First-principles data

## Hf₂AgCu (P4mm)
DFT-PBEsol results
elastic constant C13: 114.3 GPa
elastic constant C33: 181.9 GPa
elastic constant C44: 79.46 GPa
Drude plasma energy (mean over directions): 4.643 eV
Drude plasma energy (in the basal plane): 4.875 eV
Drude plasma energy (along c): 4.141 eV

## B1 indium monophosphide, ε_[111] = -1.5%, uniaxial
DFT-HSE06 results
volume: 20.5 Å³ per atom
experimental value: unstrained InP (F-43m): volume = 25.27 Å³/atom (diffraction)

## ordered Pb₂CdSe₀.₅Te₂.₅ (P3m1)
DFT-r2SCAN results
mean electron mass: 0.16 electron masses

## K₂PbSTe (P2₁/m), +3.6% shear deformation between [100] and [010]
DFT-HSE06 results
calculated smallest direct gap: 1.910 eV

## Cu3N (Pm-3m), +2.25% biaxial strain in the (001) plane, other dimensions held
PBEsol+U results
remark: without LO-TO splitting
top optical phonon: 684 cm⁻¹
experimental value: Cu3N (cubic anti-ReO3, Pm-3m): highest zone-centre phonon = 629.1 cm⁻¹ (film, FTIR reflectivity and transmissivity)

## KCdSbCl₆ (P312)
DFT-r2SCAN results
calculated band gap: 3.75 eV

## YTi₂Mn₃ (P4/mmm), at the lattice parameters of YTi₂Ru₃
PBEsol+SOC results
remark: doubtful
density of states within about 0.2 eV of the Fermi level: 1.118 states/eV per atom
largest spin moment on one atom: 2.232 μB
largest orbital moment on one atom, in size: 0.009 μB

## Cs3RbBr3I (Amm2)
DD-PBE0 results
calculated band gap: 6.79 eV